DFT results

According to r2SCAN, a (111) film of Cr (chromium) (about 11 Å thick, with Fe for the outermost Cr) (remark: doubtful) has a net magnetic moment of 0.40 μB/atom.
According to PBE0, a neutral O vacancy (site 2 of 4) in HAl5O8 (P63mc) (28-atom cell) has a theoretical widest gap near the Fermi level of 4.788 eV and a theoretical gap between filled and empty levels of 4.788 eV.
In experiments on ZrTe (Pnma), the volume is 24.20 Å³/atom (293 K, diffraction). According to PBEsol, MnP-type ZrTe (Pnma) has a volume of 23.8 Å³/atom.
According to PBE, a neutral calcium vacancy defect in Hg-1223 (HgBa2Ca2Cu3O8) (32-atom cell) has a density of states within about 0.4 eV of the Fermi level of 0.319 states/eV per atom.
According to r2SCAN, the ordered InP0.75As0.25(010) surface (#8) (8.4 Å film) has a surface energy of 0.59 J/m2.
At the r2SCAN level, the TiAl3-type TaGa3(100) surface (9.5 Å film) shows a theoretical band gap of 0.00 eV.
At the PBE+D3(BJ) level, a sheet of BiSbTe3 (R3m) (2 layers) (remark: doubtful) shows an ionization energy of 4.83 eV.
According to PBE, Cd12Se9TeS2 (#8) has a mean distance from Te to its 4 nearest neighbours of 2.838 Å and a mean distance from S to its 4 nearest neighbours of 2.587 Å.
At the WC level, a neutral zirconium vacancy defect (site 2 of 2) in Zr2GeSiO8 (#82) (24-atom cell, from the pure elements) (remark: doubtful: it includes the strain energy of another functional's geometry) shows a formation energy of 16.81 eV.
According to PBEsol, BeCdHgSe3 (#156) has a theoretical band gap of 0.21 eV.
At the PBEsol level, a neutral oxygen vacancy defect (next to 1 Mo) in ordered W0.5Mo0.5O3 (#99) (32-atom cell) (remark: doubtful) shows a net spin moment of the cell of 0.444 μB and a largest spin moment on one atom of 0.086 μB.
According to PBEsol, the Heusler ScCu2In(110) surface (9.1 Å film) has a density of states within about 0.2 eV of the Fermi level of 0.623 states/eV per atom.